Computed values

Calculations on ordered Sc3In0.875Al0.125S6 in R3, no. 146 with r2SCAN yield a volume of 21.3 Å³ per atom. With r2SCANh, we obtain for In16O48SbSc15 in R3, no. 146 (nonmagnetic calculation) a volume of 12.2 Å³ per atom. With HSE06, we obtain for PbFCl-type ClFSr a volume of 20.0 Å³ per atom. In experiments on it, the volume is 19.74 Å³/atom (diffraction). Calculations on La2O2Te in I4/mmm, no. 139 with HSE06 yield a volume of 22.3 Å³ per atom. In experiments on it, the volume is 22.13 Å³/atom (diffraction). Calculations on Ir2MgY2 in P4/mbm, no. 127 with r2SCAN yield a volume of 21.2 Å³ per atom. Calculations on double perovskite NiO6Sr2U with HSEsol yield a volume of 13.1 Å³ per atom. Calculations on AgHg2AlTe4 in I-42m with r2SCAN+rVV10 yield a volume of 32.4 Å³ per atom. Calculations on CsSe3Sn in P-1, no. 2 with r2SCAN yield a volume of 36.4 Å³ per atom. Calculations on Sb in Fm-3m (no spin) with r2SCAN yield a volume of 27.2 Å³ per atom. When Sb (Fm-3m) is measured, the volume is 24.49 Å³/atom (diffraction). Calculations on GaSnY2 in P21/m, no. 11 with r2SCAN+rVV10 yield a volume of 25.4 Å³ per atom. Calculations on Ca3Ga3NbO14Si2 in P321, no. 150 with r2SCAN+rVV10 yield a volume of 12.2 Å³ per atom. With PBEsol, we obtain for Cu8Ge in I4/mmm, no. 139 a volume of 11.7 Å³ per atom. With r2SCAN+rVV10, we obtain for luzonite-type In0.25Ga0.75As a volume of 23.9 Å³ per atom. Calculations on As2BRb3 in C2/c, no. 15 with r2SCAN yield a volume of 34.9 Å³ per atom. Experimentally, it has a volume of 34.62 Å³/atom (diffraction). With r2SCAN+rVV10, we obtain for YCu2Te3 in C2/m a volume of 26.8 Å³ per atom. With r2SCAN, we obtain for Er5Ge3N in P63/mcm a volume of 20.8 Å³ per atom. Calculations on Hf3InRu4 in Im-3m, no. 229 with r2SCAN yield a volume of 16.6 Å³ per atom. With r2SCAN, we obtain for YZr in Pbcm, no. 57 a volume of 28.5 Å³ per atom. With r2SCAN+rVV10, we obtain for CaCuRh in Pnma, no. 62 a volume of 17.9 Å³ per atom. Calculations on Rh3Sn2Tb in P-3m1, no. 164 with PBEsol yield a volume of 17.6 Å³ per atom. With r2SCAN, we obtain for kesterite Cu2Se4SnZn a volume of 23.1 Å³ per atom. Measurements on Cu2Se4SnZn (I-42m) find a volume of 22.93 Å³/atom (diffraction). Calculations on Ga24Nb7Sb in P4/mmm, no. 123 with r2SCAN yield a volume of 16.2 Å³ per atom. With r2SCAN+rVV10, we obtain for Sc3S2 in R-3m a volume of 19.4 Å³ per atom. With r2SCAN, we obtain for Ni3RuV4Zr4 in Amm2, no. 38 a volume of 15.5 Å³ per atom. Calculations on GeHfV in P4/nmm, no. 129 with PBEsol yield a volume of 16.1 Å³ per atom. With r2SCAN+U, we obtain for GaAs3O6 in Cmc21 a volume of 15.5 Å³ per atom. Calculations on Ca4NNb4O11 in Pm, no. 6 (nonmagnetic calculation) with r2SCAN yield a volume of 12.2 Å³ per atom. Calculations on Cu8FeGa7O16 in P1 with HSEsol yield a volume of 11.5 Å³ per atom. With r2SCAN, we obtain for Rh3Zr5 in P63/mcm, no. 193 a volume of 19.2 Å³ per atom. With r2SCAN, we obtain for Cu2GaNa in R-3m, no. 166 a volume of 19.7 Å³ per atom. Calculations on Rh7Ru5 in Cmmm, no. 65 with r2SCAN+rVV10 yield a volume of 13.5 Å³ per atom. With r2SCAN+rVV10, we obtain for arsenopyrite-type RuSSb a volume of 18.4 Å³ per atom.